crystal; space group; system; functional; mean atomic volume [Å³ per atom]; experimental value
monoclinic MgSbSeSI; C2/m; -; PET-OMat-S (machine-learned potential); 27.1; -
ScZn2; P6/mmm; -; r2SCAN; 17.1; -
monoclinic Sn3Si5GeC3; Cm; -; r2SCAN; 18.3; -
orthorhombic SnGe2Si5; Pmm2; -; LDA; 21.8; -
InAsO4; Cmmm; -; HISS; 10.7; -
rhombohedral GaAlB3N5; R3m; -; BEEF-vdW; 8.0; -
rhombohedral Ba2Cd3Ge; R-3m; -; AM05; 27.4; -
Pt3Ag; I4/mmm; -; HISS; 15.5; Pt3Ag (Pm-3m): volume = 14.83 Å³/atom (diffraction)
rhombohedral NaIO3 (sodium iodate); R3m; -; PBEsol; 17.0; NaIO3 (Pna21): volume = 14.94 Å³/atom (diffraction)
trigonal CsLaHgBr6; P312; under 1 GPa pressure; LAK; 39.4; -
o-zirconium(IV) nitride; -; -; r2SCAN; 12.4; Zr3N4 (I-43d): volume = 10.94 Å³/atom (diffraction)
tetragonal Ge4AsP3; I4mm; under 9 GPa pressure; HSEsol; 16.4; -
tetragonal OsO4 (osmium tetroxide); I-42m; under 4 GPa pressure; r2SCAN+rVV10+SOC; 13.0; OsO4 (C2) at ambient pressure: volume = 16.43 Å³/atom (diffraction)
tetragonal AuZn2Ga; P4/mmm; -; HSE06; 16.2; -
tetragonal K2PtBr4 (potassium tetrabromoplatinate(II)); P4/mmm; -; PBEsol; 33.1; -
CaN6; P21/m; -; r2SCAN; 13.0; -
trigonal NiCu3Ag2; P-3m1; uniaxial [0001] strain of +2%; optB88-vdW; 14.0; -
SiGe2; Imm2; -; optB88-vdW; 22.9; -
trigonal CsNaPH; P3m1; under 3 GPa pressure; r2SCAN; 23.9; -
tetragonal BeZnS2; P-4m2; (001) in-plane biaxial strain of -1.5%; PBEsol; 16.3; -
orthorhombic YAgHfS4; Imma; -; r2SCAN; 23.4; -
orthorhombic B3As2Sb; Imm2; (010) in-plane biaxial strain of -1.2%; PBEsol; 14.7; -
davemaoite (calcium metasilicate); Pm-3m; -; CHGNet 0.3.0+D3(BJ) (machine-learned potential); 9.1; CaSiO3 (P-1): volume = 13.23 Å³/atom (diffraction)
rhombohedral CaCl2 (calcium chloride); R-3m; -; LDA; 25.2; CaCl2 (Pnnm): volume = 28.09 Å³/atom (diffraction)